Computed values

Crystal, Space group, Case, Functional, Mean atomic volume [Å³/atom], measured
Ag2Ba2CSe, P-6m2, -, PET-MAD-S 1.6 (machine-learned potential), 25.6, -
ordered In0.75Ga0.25N, Pm, +1.5% isotropic strain within the (001) plane, PBE, 15.2, -
ordered Cd0.75Zn0.25O, P-1, Cm configuration, PBE, 12.7, -
KLaTi2O6, P4/mmm, +1% biaxial strain in the (001) plane, PET-OMAD-S (machine-learned potential), 12.2, -
Pd3Ga2Sb2, C2/m, -, PET-OMat-S (machine-learned potential), 20.3, -
HfPbBa2O6, Fm-3m, -, PBEsol, 14.9, -
ordered CuMnAs0.5Sb0.5, P21/m, uniaxial strain ε = -1.5% along [100], PBE, 16.0, -
SiC, P-6m2, +2.4% isotropic strain within the (0001) plane, LDA, 13.8, unstrained SiC (R3m): volume = 10.33 Å³/atom (diffraction)
Al2CuNi2Pt, P4mm, -, PBE, 12.7, -
MgZnO2, P3m1, -, LDA, 11.3, -
ordered Ta0.5Nb0.5W, P2/m, -, PET-MAD-S 1.6 (machine-learned potential), 16.9, -
TiGe, R-3m, -, PET-MAD-S 1.6 (machine-learned potential), 16.4, -